Computed values

Q: What does r²SCAN+D3(BJ) give for triclinic C16H30Si2 (No. 2) (pressurized to 2 GPa) (remark: without LO-TO splitting)?
A: The ω_max(Γ) is 3162 cm-1.

Q: What does PBEsol give for dolomite CaMgC2O6 (under uniaxial strain of +1.6% in the [11-20] direction) (remark: without LO-TO splitting)?
A: The ω_max(Γ) is 1435 cm-1.
When unstrained CaMgC2O6 (R-3) is measured, the highest zone-centre phonon is 1441 cm⁻¹ (295 K, Raman).